DFT results

formula & space group & system & observed & theory & remark & result \\
\hline
(100)-oriented O4TiV2 surface & #227 & on: cation & - & r²SCAN+U & with the H2O split & adsorption energy of H2O at a cation site -1.60 eV; E_ads(H2O) − E_ads(NH3) on a metal or metalloid ion -0.42 eV \\
lithium nitridoborate & #141 & - & - & DFT-r2SCAN & - & computed E_gap 3.85 eV \\
CrLi4O5 & #15 & - & - & DFT-HSE06 & - & computed E_gap 2.56 eV \\
betaII-lithium orthovanadate & - & - & - & derived from HSE06, and from the study of self-trapping (r²SCAN, with the carrier's self-interaction removed), with any spin-orbit correction & - & computed conduction band minimum relative to the small hole polaron level, with any spin-orbit correction to Eg 3.95 eV \\
InMg16Ra2 & #160 & - & - & DFT-r2SCAN & - & computed E_gap 0.00 eV \\
chalcopyrite ZnGeAs2 & I-42d & - & volume 22.40 Å³/atom (diffraction) & DFT-r2SCAN & - & atomic volume 22.6 Å^3/atom \\
BaNa2O6Si2 & #4 & - & - & DFT-HSE06 & - & computed lowest direct bandgap 6.07 eV; computed electronic band gap Eg with SOC included 6.07 eV \\
BaSrZrSnO6 & F-43m & (211) surface & - & r²SCAN+rVV10 & - & surface energy γ 1.73 J/m^2 \\
In8Sc7Se16Y & #12 & - & - & HSEsol & - & computed E_gap 0.41 eV \\
Mn3C2 & R-3c & double counting: fixed, kelvin: 600 & - & r²SCAN+DMFT at 600 K with a fixed double counting & - & magnetic-ion share of the DMFT DOS at the gap edge where that share is smaller (0 if gapless or if a wide band sets the gap) 0.00 % \\
PtAu & R-3m & - & - & DFT-r2SCAN & - & elastic shear modulus 47 GPa; Young modulus 131 GPa \\
As3Hf2NaO12 & #167 & - & - & r²SCAN+rVV10 & - & elongation of the Wulff polyhedron 1; flatness of the equilibrium crystal habit 1.11; fraction of the Wulff shape covered by the predominant {hkl} family 74 %; area-averaged γ of the equilibrium crystal shape (ECS) 0.94 J/m^2; E_form (5 nm NP) -2.192 eV/atom; equilibrium morphology sphericity 0.87 \\
AlCuSSe & #24 & - & - & the study of doping limits (r²SCAN, against HSE06's band edges) & - & E_CBM − E_pin for n-type doping 1.22 eV; p-type pinning energy relative to the VBM -0.14 eV; lower of the n-type and p-type doping limits -0.14 eV \\
hexagonal antiperovskite Ba3NSb & #194 & - & - & r²SCAN+rVV10 & - & magnetic moment per atom 0.00 μB/atom \\
BRu3Zr & #221 & - & - & DFT-r2SCAN & - & atomic volume 13.8 Å^3/atom \\
Ru2WZn & #225 & - & - & DFT-r2SCAN & - & elastic shear modulus 128 GPa; Young modulus 334 GPa \\
As4CdIn4Se & #160 & - & - & derived from HSE06, and from the study of doping limits (r²SCAN+rVV10, against HSE06's band edges) & - & doping-limit window width 0.88 eV \\
Lu8Y7BiO24 & P-3m1 & - & - & r²SCAN0 & - & magnetic moment per atom 0.00 μB/atom \\
(20-21)-oriented InPdY surface & #189 & - & - & DFT-r2SCAN & - & surface energy γ 1.20 J/m^2 \\
Lu4Hf3O12 & P-1 & - & - & DFT-r2SCAN & - & mass density 9.88 g cm⁻³; signed distance to the hull of all other phases (positive above) -20 meV atom⁻¹; cohesive energy of the solid 7.56 eV/atom \\
(132)-oriented BeHg4Se5 surface & #82 & - & - & r²SCAN+rVV10 & - & surface energy γ 0.36 J/m^2 \\
(0001)-oriented As2Cs2Se6Sn surface & #147 & - & - & r²SCAN+rVV10 & - & electron affinity (semilocal DFT) 3.05 eV; E_vac − E_VBM (semilocal DFT) 3.70 eV \\
Ta2ZnGa2Al3 & P-4m2 & - & - & DFT-r2SCAN & - & compression modulus 141 GPa \\
BaPdTl & #57 & - & - & DFT-r2SCAN & - & formation energy -0.53 eV/atom \\
(0001)-oriented CoGeMn surface & #186 & - & - & DFT-r2SCAN & - & surface energy γ 1.32 J/m^2 \\
BaLi2Se2 & #139 & - & - & DFT-r2SCAN & - & magnetic moment per atom 0.00 μB/atom \\
Co2GeV & #225 & - & - & the study of a magnetic slab (r²SCAN) & - & computed surface band gap in the insulating spin channel 0.00 eV \\
B3Pd7 & #186 & Se interstitial (Se(i)) & - & DFT-r2SCAN & with one B atom pushed out of its site & relaxation volume Ω_rel of an interstitial selenium atom 25.7 Å^3 \\
Cr2O8SnTe & #65 & - & - & DFT-HSE06 & - & computed lowest direct bandgap 3.19 eV; mass density 6.15 g cm⁻³; signed distance to the hull of all other phases (positive above) 45 meV atom⁻¹ \\
(103)-oriented C16Ta8Ti7W surface & #2 & - & - & DFT-r2SCAN & - & surface energy γ 1.71 J/m^2 \\
YZrGa3 & Cmmm & - & - & DFT-r2SCAN & - & atomic volume 20.3 Å^3/atom \\
Ag2ZrTeO6 & R3 & - & - & DFT-HSE06 & - & computed lowest direct bandgap 2.66 eV; computed electronic band gap Eg with SOC included 2.56 eV; mass density 6.20 g cm⁻³; signed distance to the hull of all other phases (positive above) 28 meV atom⁻¹ \\